Computed values

HfGeO4 (Cmmm) by HSE06 => calculated minimum direct band gap 3.158 eV
rutile HfO2 by HSE06 => calculated minimum direct band gap 5.482 eV; vs expt.: HfO2 (monoclinic, P21/c): smallest direct gap 5.61 eV (powder, 300 K, diffuse reflectance)
Sn3GeO8 (Cmmm) by GW (G₀W₀@PBE) => calculated minimum direct band gap 1.754 eV
rhombohedral ScIn2GaO6 (R3, rhombohedral), +3% biaxial strain in the (0001) plane by HSE06 => calculated minimum direct band gap 3.460 eV